{"formula": "SnGe", "sg": "P-6m2", "xc": "LDA", "electronic DOS in a window of about ±0.4 eV centered on the Fermi energy [states/eV per atom]": 0.072}
{"formula": "Pd2AlGaTe8", "sg": "P-1", "xc": "LDA", "remark": "doubtful: it includes the strain energy of another functional's geometry", "energy relative to the composition-weighted average of PdAlTe4 and PdGaTe4 in their C2/m forms [meV/atom]": 1.060}
{"formula": "RbCoF6", "sg": "R-3m", "xc": "PBEsol", "total magnetic moment per atom [μ_B/atom]": 0.25}
{"formula": "CoPt3", "sg": "C2/m", "case": "(001) plane strained biaxially by +3.6%", "xc": "PBEsol", "remark": "without LO-TO splitting", "ω_max(Γ) [cm^-1]": 203}
{"formula": "LaSc5O9", "sg": "Cm", "case": "uniaxial strain ∥ [010]: -2.4%, transverse dimensions constant", "xc": "r2SCAN", "average distance from each atom to its closest neighbor [Å]": 2.085, "shortest center-to-vertex distance in the La coordination polyhedron [Å]": 2.262, "longest La–neighbour distance in the first coordination sphere [Å]": 2.572}
{"formula": "Cd4SSeTe2", "sg": "P-42m", "case": "shear strain of +4.5% between the [001] and [100] directions", "xc": "HSE06", "theoretical direct gap Eg,dir [eV]": 1.267, "strain energy per atom [meV/atom]": 4.218, "shear stress τ [GPa]": 0.968}
{"formula": "Sc4PdNi2Cu", "sg": "R-3m", "case": "+3% shear strain between [0001] and [1-100]", "xc": "r2SCAN", "remark": "without LO-TO splitting", "ω_max(Γ) [cm^-1]": 269}
{"formula": "CsNa2TlCl4", "sg": "P2/m", "xc": "LDA", "effective mass of electrons [m_e]": 0.59}
{"formula": "TiP-type zirconium monoarsenide", "case": "at 5 GPa", "xc": "PBEsol", "mean atomic volume [Å³/atom]": 19.2, "experimental value": "ZrAs (P63/mmc) at ambient pressure: volume 20.16 Å³/atom (diffraction)"}
{"formula": "BeZn3TeS3", "sg": "R3m", "xc": "r2SCAN+D4", "harmonic mean of the directional hole effective masses [m_e]": 0.415}
{"formula": "In4Sn", "sg": "C2/m", "case": "(001) plane strained biaxially by +0.75%", "xc": "AM05", "electronic DOS in a window of about ±0.2 eV centered on the Fermi energy [states/eV per atom]": 0.441, "strain energy per atom [meV/atom]": 0.816, "mean biaxial stress (tension positive) [GPa]": 0.646}
{"formula": "alpha-stannous sulfide", "case": "(100) plane strained biaxially by -1%", "xc": "HSE06", "theoretical direct gap Eg,dir [eV]": 1.690, "experimental value": "unstrained SnS (orthorhombic puckered-layer (Pmcn), Pnma): smallest direct gap 1.28 eV (300 K, polarized reflection/transmission)"}